According to SevenNet-0 (machine-learned potential), orthorhombic CdHgS2 in Pmn2_1 has a formation energy per atom of -0.38 eV atom⁻¹.
According to PBEsol, cubic Ni4TiSiO8 in F-43m has a formation energy per atom of -1.61 eV atom⁻¹.
According to PET-OMat-S+D3(BJ) (machine-learned potential), trigonal MoSeTe in P3m1 has a formation energy per atom of -0.46 eV atom⁻¹.
At the PBEsol level, Sc4AlInN6 in Cm shows a formation energy per atom of -1.52 eV atom⁻¹.
At the PBEsol level, monoclinic InGaO3 in Cm shows a formation energy per atom of -1.72 eV atom⁻¹.
According to PBE+D3(BJ), rhombohedral InGa3O6 in R3 (remark: doubtful: it includes the strain energy of another functional's geometry) has a formation energy per atom of -1.81 eV atom⁻¹.
At the MACE-MPA-0 (machine-learned potential) level, a 2D sheet of monoclinic NbWS2Se2 in Pm (1 layer thick) (remark: doubtful: it includes the strain energy of another functional's geometry) shows a formation energy per atom of -0.84 eV atom⁻¹.
According to MACE-MPA-0 (machine-learned potential), VMnC in I-4m2 has a formation energy per atom of -0.23 eV atom⁻¹.
According to PBE, hexagonal RbBa2PCl2 in P-6m2 (remark: doubtful: it includes the strain energy of another functional's geometry) has a formation energy per atom of -1.71 eV atom⁻¹.
At the PBEsol level, rhombohedral Ta2C in R-3m shows a formation energy per atom of -0.52 eV atom⁻¹. Experiment gives Ta2C (P-3m1) a formation enthalpy of -197.5 kJ/mol (298 K).
According to LDA, Na2H6SeSO10 in P1 (remark: doubtful: it includes the strain energy of another functional's geometry) has a formation energy per atom of -1.46 eV atom⁻¹.
At the MACE-MPA-0+D3(BJ) (machine-learned potential) level, ZrTi3S2O6 in C2/m shows a formation energy per atom of -2.64 eV atom⁻¹.
According to r2SCAN, trigonal ReW2O9 in P-3m1 has a formation energy per atom of -2.07 eV atom⁻¹.
According to MACE-MPA-0 (machine-learned potential), monoclinic Zn4S3Se in Cm has a formation energy per atom of -0.79 eV atom⁻¹.
At the r2SCAN level, monoclinic TiRuV4W2O20 in Pm shows a formation energy per atom of -2.23 eV atom⁻¹.
At the PBE level, hexagonal PrHg2 in P6/mmm (remark: not the ground state) shows a formation energy per atom of -0.51 eV atom⁻¹.
At the SCAN level, Al3GaO6 in R-3 (remark: doubtful: it includes the strain energy of another functional's geometry) shows a formation energy per atom of -3.08 eV atom⁻¹.
At the PBEsol level, monoclinic Co3Ni3Sn4Te2S2 in Cm shows a formation energy per atom of -0.26 eV atom⁻¹.
At the PBE level, HfSiO4 in Cmmm (remark: doubtful: it includes the strain energy of another functional's geometry) shows a formation energy per atom of -2.92 eV atom⁻¹. In the lab, HfSiO4 (I41/amd) shows a formation enthalpy of -2050 kJ/mol, or -3.542 eV/atom (powder, 298 K, drop solution calorimetry).
At the r2SCAN level, monoclinic YTaSe3S3 in Pm (remark: doubtful: it includes the strain energy of another functional's geometry) shows a formation energy per atom of -1.05 eV atom⁻¹.
At the r2SCAN level, cubic KPb2 in Fd-3m (remark: doubtful: the k-mesh, or the interpolation on it, may be too coarse) shows a formation energy per atom of -0.30 eV atom⁻¹.
At the PBE+D3(BJ) level, a 2D sheet of tetragonal FeTe in P4/nmm (1 layer thick) shows a formation energy per atom of 0.05 eV atom⁻¹.
According to PBEsol, tetragonal Pb2MoWO8 in I-4 has a formation energy per atom of -1.92 eV atom⁻¹.
At the SevenNet-0+D3(BJ) (machine-learned potential) level, a 2D sheet of orthorhombic GeAsSe in Pnna (1 layer thick) shows a formation energy per atom of -0.08 eV atom⁻¹.